According to LDA, In2GaAl4P7 (Imm2) has a harmonic mean of the directional hole effective masses of 0.349 m0.
According to LAK, TaMo4 (R-3m, no. 166) has an electronic density of states near the Fermi level (within about 0.2 eV) of 0.752 states/eV per atom.
At the optB86b-vdW level, IrCu5 (R-3m, no. 166) (at a pressure of 1.5 GPa) shows a computed E_gap of 0.00 eV.
At the PBE level, Sn2GeSi3N8 (C2, no. 5) (ε_biax = -0.8% in the (001) plane) shows a unit-cell parameter a of 9.644 Å, a cell length b of 6.869 Å, a unit-cell parameter c of 6.819 Å, a theoretical density of 5.159 g/cm³, an average nearest-neighbor distance of 1.799 Å and a minimum first-shell coordination distance d_min of N of 1.741 Å.
According to LDA, diamond (carbon) has a cell volume per atom of 5.5 Å^3/atom. In the lab, it shows a volume of 5.67 Å³/atom (283 K, diffraction).
At the PBE level, HfW3Si3Ge (Pm, no. 6) (lattice parameters set to HfTi3Si3Ge values) shows an electronic density of states near the Fermi level (within about 0.2 eV) of 0.622 states/eV per atom.
At the LDA level, 1T-tantalum diselenide (at a pressure of 2 GPa) shows a cell volume per atom of 19.8 Å^3/atom. Experiment gives TaSe2 (P63/mmc) at ambient pressure a volume of 21.67 Å³/atom (diffraction).
At the PBE level, NaTaO3 (R-3) (remark: doubtful) shows a harmonic mean of the directional hole effective masses of 2.315 m0.
According to GFN1-xTB (tight binding), InGa3N4 (P3m1, no. 156) (-2.4% uniaxial deformation along [0001]) has a cell volume per atom of 13.7 Å^3/atom.
According to optB88-vdW, Na4CaCS (P-6m2, no. 187) (remark: doubtful) has an electronic density of states near the Fermi level (within about 0.2 eV) of 0.118 states/eV per atom.
According to PET-OMat-S (machine-learned potential), molybdenum monocarbide (MoC) (P3m1, no. 156) has a cell volume per atom of 11.9 Å^3/atom.
According to r2SCAN, Li2MnC2O6 (P2_1/c, no. 14) has a total magnetic moment per atom of 0.00 μ_B/atom.
At the SevenNet-l3i5 (machine-learned potential) level, hcp lithium metal (ε_biax = +2.4% in the (11-20) plane) shows a min. optical phonon freq. at Γ (imag. as negative) of 75.64 cm^-1.
At the r2SCAN level, RuCoSi4 (P4/mmm, no. 123) shows a cell volume per atom of 13.6 Å^3/atom.
At the HSE06@PBE level, tetragonal lanthanum oxyfluoride (-1.2% uniaxial deformation along [110]) shows a computed minimum vertical band gap of 7.221 eV.
According to PET-OMat-S (machine-learned potential), Mg2SnSiN4 (I-4) (-0.75% biaxial strain in the (100) plane) has an E_strained − E_unstrained of 1.025 meV/atom and an average in-plane stress (σ_xx + σ_yy)/2 (tensile > 0) of -1.701 GPa.
According to MACE-MPA-0 (machine-learned potential), Mn2ZrTiO6 (R3) has a bulk modulus K of 150 GPa.
At the r2SCAN level, NiAgCu2 (I-4m2) (+1.2% uniaxial strain along [110]) shows an average transverse strain of -0.433 %.
At the PBEsol level, RuNbO4 (Cmmm, no. 65) (ε_biax = -1% in the (001) plane) shows a unit-cell parameter a of 6.432 Å, a cell length b of 6.533 Å, a unit-cell parameter c of 3.119 Å, a theoretical density of 6.537 g/cm³, an average nearest-neighbor distance of 1.988 Å and a minimum first-shell coordination distance d_min of Nb of 1.984 Å.
At the PBE level, gadolinium scandate (GdScO3) (Pnma, no. 62) (ε_biax = +1% in the (001) plane) shows a total magnetic moment per atom of 1.40 μ_B/atom.
According to revTPSS, MnRhNiGe (F-43m, no. 216) has a total magnetic moment per atom of 1.05 μ_B/atom.
According to PBEsol, Y7AlN8 (Cm, no. 8) has a computed E_gap of 1.10 eV.
According to MACE-MPA-0 (machine-learned potential), GaAl3As3Sb (Pmm2, no. 25) (remark: without LO-TO splitting) has an ω_max(Γ) of 330 cm^-1.
According to r²SCAN+D3(BJ), AuAlTeSe (Pmm2, no. 25) has a cell volume per atom of 24.8 Å^3/atom.
According to HSE06, Mg2Cd4Se3Te3 (P3m1, no. 156) has a computed minimum vertical band gap of 1.453 eV.
According to r²SCAN+rVV10, Cu3Ti4O12 (Im-3) has an electronic density of states near the Fermi level (within about 0.4 eV) of 0.301 states/eV per atom.
According to PBE, BaSrRu2O6 (Amm2, no. 38) (+1.5% strain along the [100] axis, no transverse cell relaxation) has an electronic density of states near the Fermi level (within about 0.2 eV) of 0.640 states/eV per atom, a spin polarization near the Fermi level of -7.30 %, a maximum local spin moment of 0.266 Bohr magnetons, an E_strained − E_unstrained of 2.848 meV/atom and a uniaxial stress (tension positive) of 4.577 GPa.
According to MACE-MPA-0 (machine-learned potential), InGaAlP3 (Imm2, no. 44) has a bulk modulus K of 83 GPa.
According to rSCAN, Pb3PSb (P2, no. 3) (P2 ordering) (remark: doubtful: it includes the strain energy of another functional's geometry) has a ΔE relative to the Pmm2 configuration of 17.44 meV/atom.
According to PBEsol, Hf2Ti3N5 (R-3m) (+2.4% uniaxial strain along [0001], other dimensions held) has an average nearest-neighbor distance of 2.173 Å, a minimum first-shell coordination distance d_min of Hf of 2.219 Å and a maximum distance from Hf to its first-shell neighbors of 2.238 Å.
At the SevenNet-0 (machine-learned potential) level, Hg2Zn6S7Se (P3m1, no. 156) (ε_biax = +1% in the (11-20) plane) shows a cell volume per atom of 22.5 Å^3/atom.
According to Stillinger-Weber (force field), Cd3SeTe2 (P63mc) has a min. optical phonon freq. at Γ (imag. as negative) of 26.98 cm^-1.